DFT results

| crystal | symmetry | system | measured | method | remark | result |
|---|---|---|---|---|---|---|
| tetragonal Ti<sub>2</sub>Te | I4/mmm | Pb<sub>Ti</sub>, 1 in 18 | - | r²SCAN-L | - | substitution energy 2.13 eV |
| orthorhombic Co<sub>5</sub>Fe<sub>2</sub>Ge | Pbam | (100) slab, 4.9 Å film | - | HSE06 | - | magnetic moment 1.92 μB per atom |
| orthorhombic ScYO<sub>3</sub> | Pnma | Fe<sub>Sc</sub>, 12.5% Fe | - | HSE06 | - | lattice constant a 5.680 Å; lattice constant b 7.883 Å; lattice constant c 5.395 Å; mean distance from the doped site to its 6 nearest neighbours 2.045 Å; change in volume per atom -0.973 % |
| BiMnSe<sub>2</sub>Br | - | slab model of the (001) surface, about 13 Å thick | - | PBEsol | not the ground state | lattice constant a 3.982 Å; lattice constant b 9.763 Å; mean distance to the nearest neighbour 2.630 Å; height between the outermost atoms 11.13 Å |
| ZrTaSn2Se8 | P2/m | neutral Sn vacancy, 36-atom cell, from the pure elements | - | r²SCAN+D3(BJ) | doubtful: the cell, or its vacuum, may be too small for this result | formation energy 2.98 eV |
| BeTe | F-43m | - | bulk modulus = 66.8 GPa (zinc blende (B3), powder, 300 K) | HSE06 | - | bulk modulus 61 GPa |
| tetragonal SnCa<sub>3</sub>Se<sub>4</sub> | P4/mmm | (110) slab, 14.7 Å film | - | LDA | doubtful: it includes the strain energy of another functional's geometry | surface energy 0.48 J/m² |
| SrRu2GeP | I4mm | neutral O interstitial, 25-atom cell, from the pure elements | - | PBEsol | - | formation energy -2.62 eV |